DFT results

Compound; Symmetry; Functional; Remark; Net moment [μB/atom]; measured
CdEuGeSe4; Ama2, no. 40; rev-vdW-DF2; in its own antiferromagnetic order; 0.0; -
BaYb2CuO5; Pnma; r²SCAN+D3; -; 0.1; -
FeCuSe2; P-42m, no. 111; rev-vdW-DF2; in its own antiferromagnetic order; 0.0; -
Mo2FeRbO8; P-3m1, no. 164; rev-vdW-DF2; in its own antiferromagnetic order; 0.0; -
Cu3Mg(OH)6Cl2; P-3m1; revPBE+D3; in its own antiferromagnetic order; 0.0; -
shandite-type Sn2Co3S2; -; PBE; -; 0.1; saturation moment per atom = 0.1243 μB (powder, magnetisation)
USi2; I4_1/amd, no. 141; B3LYP; -; 0.8; -
alpha-VIr; Cmmm; revPBE; -; 0.0; -
post-perovskite IrCaO3; -; r²SCAN+D4; in its own antiferromagnetic order; 0.0; saturation moment per atom = 0.008 μB (polycrystal, 5 K, SQUID magnetometry)
hexagonal CrH; P63/mmc; optB86b-vdW; -; 0.0; -
brownmillerite-type Co2Sr2O5; Ima2, no. 46; BLYP; -; 0.1; -
L21 AlTiCo2; -; BLYP; -; 0.2; saturation moment per atom = 0.177 μB (L2_1)
ZnEu2BaO5; Pnma, no. 62; PBE+D3; -; 1.3; -
WTe2; Pmn2_1, no. 31; BLYP; it relaxed far from the starting structure; 0.0; -
CsCeCdSe3; Cmcm; SCAN; in its own antiferromagnetic order; 0.0; -
EuWO4; I41/a; r²SCANh; -; 1.2; -
chalcocyanite (CuSO4); -; B3LYP; in its own antiferromagnetic order; 0.0; -
tetragonal KO2; I4/mmm, no. 139; r²SCAN0; in its own antiferromagnetic order; 0.0; -
β-FeNaO2; -; B3LYP; in its own antiferromagnetic order; 0.0; FeNaO2 (R-3m): saturation moment per atom = 1.25 μB (in a saturating field, pulsed-field magnetization to 25 T)
CdI2-type CoI2; -; HSE06+D3; "D3 may have made this false; in its own antiferromagnetic order"; 0.0; -
spinel V2FeO4; -; r2SCAN; in its own antiferromagnetic order; 0.0; saturation moment per atom = 0.151 μB (spinel)
AuEuSb; P6_3/mmc, no. 194; r²SCAN+D3; -; 2.3; saturation moment per atom = 2.273 μB (single crystal, in a saturating field, in the basal plane, Isothermal magnetization at 2 K)
AlMnCu2 Heusler alloy; -; LAK; -; 1.0; saturation moment per atom = 1.02 μB (0 K)
CdCl2-type NiCl2; -; LAK; -; 0.7; -
SnMnPd2; Fm-3m, no. 225; RPBE; -; 1.1; saturation moment per atom = 1.05 μB (ground state)
cubic FeNaCs2Cl6; -; optB88-vdW; in its own antiferromagnetic order; 0.0; -
TiOBr; Pmmn; PBE+D3; -; 0.0; -
Ti3SiC2; P6_3/mmc, no. 194; PBE0; -; 0.0; -
D03 Fe3Si; -; HSE06; in its own antiferromagnetic order; 0.0; saturation moment per atom = 1.27 μB (D0_3, 6.5 K, bulk, prepared at 800 C)
Mn2BaP2; I4/mmm, no. 139; BEEF-vdW; in its own antiferromagnetic order; 0.0; -
CuHg(SeO3)2; P21/c; vdW-DF3-opt2; in its own antiferromagnetic order; 0.0; -
C14 YOs2; P63/mmc; HSE06+D3; -; 0.1; -